Within CHGNet 0.3.0 (machine-learned potential), Ni2PdPtV2 (Pmm2, orthorhombic) ((100) biaxial strain, ε∥ = -1.5%, ε⊥ = 0) (remark: without LO-TO splitting) is found to have a highest phonon wavenumber at q = 0 (without LO–TO splitting) of 239 cm-1.
Within optB86b-vdW, PdZn7 (Fm-3m, cubic) is found to have a cell volume per atom of 14.2 Å3/atom.
Within r²SCAN+rVV10, Ge3S5Se (Cm, monoclinic) is found to have a cell parameter a of 13.33 Å, a lattice parameter b of 3.444 Å, a cell length c of 8.428 Å, a mass per unit volume of 4.136 g cm⁻³, a mean nearest-neighbor separation of 2.413 Å and an angle between the a and c axes of the conventional cell of 108.5 °.
Within DFT (r2SCAN), CuOTeY (P4/nmm, tetragonal) (remark: doubtful: two programs disagree under PBEsol) is found to have a ne − no of -0.196.
Within hybrid DFT (HSE06), ordered TiSi0.5Sn0.5 (I-4m2, tetragonal) (lattice parameters set to Ti2AlSn values) (remark: without LO-TO splitting) is found to have a highest phonon wavenumber at q = 0 (without LO–TO splitting) of 281 cm-1.
AlBa2NbO6 (P4/mmm, tetragonal) was studied in DFT-PBEsol, where its E_f equals -3.05 eV/atom.
Within WC, Y2Sc6N (Fm-3m) is found to have an electronic DOS in a window of about ±0.2 eV centered on the Fermi energy of 1.627 states/eV per atom.
Within DFT (LDA), TiTa2W3 (P-3m1) is found to have a theoretical bandgap of 0.00 eV.
GaB2N2P (I-4m2) (-1.5% biaxial strain in the (110) plane, other dimensions held) was studied in SCAN, where its total energy per atom referenced to zero strain equals 7.944 meV per atom and its avg. in-plane stress (+ = tension) equals -8.670 GPa.
C3Lu2N6 (R32, rhombohedral) (under biaxial strain of +2.25% in the (10-10) plane) was studied in DFT (r2SCAN), where its cell volume per atom equals 15.3 Å3/atom. When unstrained C3Lu2N6 (R32) is measured, the volume is 15.16 Å³/atom (293 K, diffraction).
Within HISS+SOC, AuCa2P2Pt (P-6m2, hexagonal) ((001) biaxial strain, ε∥ = +4.5%, ε⊥ = 0) is found to have a theoretical bandgap of 0.00 eV.
Within vdW-DF2, Al3NP2 (Imm2, orthorhombic) is found to have a lowest Γ-point phonon frequency excluding acoustic modes (imaginary reported as negative) of 164.4 cm-1.
Within SevenNet-l3i5 (machine-learned potential), MgHgTe2 (Pmn21) (remark: without LO-TO splitting) is found to have a highest phonon wavenumber at q = 0 (without LO–TO splitting) of 205 cm-1.
Hf2Te6Ti (P-3m1, trigonal) was studied in HSE06+D3(BJ), where its E_f equals -0.93 eV/atom.
Within DFT-PBEsol, AgCdCuSe2SiTe2 (P1, triclinic) is found to have a cell volume per atom of 25.9 Å3/atom.
Ga4HfMo2Ti5 (C2/m, monoclinic) ((001) biaxial strain, ε∥ = +2.4%, ε⊥ = 0) was studied in DFT (r2SCAN), where its mean nearest-neighbor separation equals 2.745 Å, its shortest Hf–X distance (X in the first shell) equals 2.755 Å and its largest Hf–ligand distance in the first coordination shell equals 3.495 Å.
Within hybrid DFT (HSE06), hexagonal WC (P-6m2) (+3% biaxial strain in the (11-20) plane, other dimensions held) is found to have a theoretical bandgap of 0.00 eV. When unstrained WC (P-6m2) is measured, the band gap is 0 eV (a metal, no gap).
Within DFT (r2SCAN), Br6HgInK (P312, trigonal) (remark: doubtful) is found to have a harmonic average of the effective mass of holes over crystal directions of 2.751 m₀.
Within DFT (r2SCAN), ZrNi6Al (P4/mmm) (at 8 GPa) is found to have a cell parameter a of 3.617 Å, a cell length c of 6.984 Å, a mass per unit volume of 8.547 g cm⁻³, a mean nearest-neighbor separation of 2.469 Å, a shortest Al–X distance (X in the first shell) of 2.439 Å and a largest Al–ligand distance in the first coordination shell of 2.558 Å.
Ag3W (Pmmm, orthorhombic) was studied in DFT (r2SCAN) (remark: without LO-TO splitting), where its highest phonon wavenumber at q = 0 (without LO–TO splitting) equals 179 cm-1.
TaPt2 (Immm) was studied in PET-MAD-S 1.6 (machine-learned potential), where its lowest Γ-point phonon frequency excluding acoustic modes (imaginary reported as negative) equals 101.6 cm-1.
ordered W0.5Mo0.5Si (Imm2, orthorhombic) was studied in rMS-RPBEl, where its electronic DOS in a window of about ±0.2 eV centered on the Fermi energy equals 0.364 states/eV per atom and its mean Fermi velocity ⟨vF⟩ equals 4.461 10⁵ m/s.
HgPdTi4 (P4/mmm, tetragonal) (lattice parameters set to Zr4PdHg values) was studied in SevenNet-l3i5 (machine-learned potential) (remark: without LO-TO splitting), where its highest phonon wavenumber at q = 0 (without LO–TO splitting) equals 212 cm-1.
CuGaHf (P-6m2, hexagonal) was studied in DFT-PBEsol, where its Debye temperature from elastic constants equals 367.4 K.
Ag2CaZn2 (I4/mmm, tetragonal) was studied in SG4, where its bulk modulus equals 67 GPa.
In2IrMg4Pd (P-6m2, hexagonal) (lattice parameters set to Mg4IrNiIn2 values) was studied in hybrid DFT (HSE06), where its electronic DOS in a window of about ±0.2 eV centered on the Fermi energy equals 0.425 states/eV per atom.
Within DFT-PBEsol, AlCu (P6/mmm, hexagonal) (lattice parameters set to NiAl values) is found to have a lowest Γ-point phonon frequency excluding acoustic modes (imaginary reported as negative) of 47.71 cm-1.
Se2Zr (R-3m, rhombohedral) was studied in r²SCAN+rVV10 (remark: without LO-TO splitting), where its highest phonon wavenumber at q = 0 (without LO–TO splitting) equals 250 cm-1.
AgI5Li4 (R3m, rhombohedral) was studied in r²SCAN+D3(BJ), where its harmonic average of the effective mass of holes over crystal directions equals 0.780 m₀.
Within DFT-PBEsol, Co2RuSi2 (I4/mmm, tetragonal) (under biaxial strain of +2% in the (001) plane) is found to have an electronic DOS in a window of about ±0.2 eV centered on the Fermi energy of 1.139 states/eV per atom, a spin polarisation near the Fermi level of -30.29 %, a largest on-site spin moment of 0.541 Bohr magnetons, a total energy per atom referenced to zero strain of 3.741 meV per atom and an avg. in-plane stress (+ = tension) of 3.292 GPa.
ZrNbAl4 (F-43m) was studied in DFT-PBEsol (remark: without LO-TO splitting), where its highest phonon wavenumber at q = 0 (without LO–TO splitting) equals 524 cm-1.
CaFO (C2/m, monoclinic) was studied in LMBJ, where its theoretical bandgap equals 6.64 eV.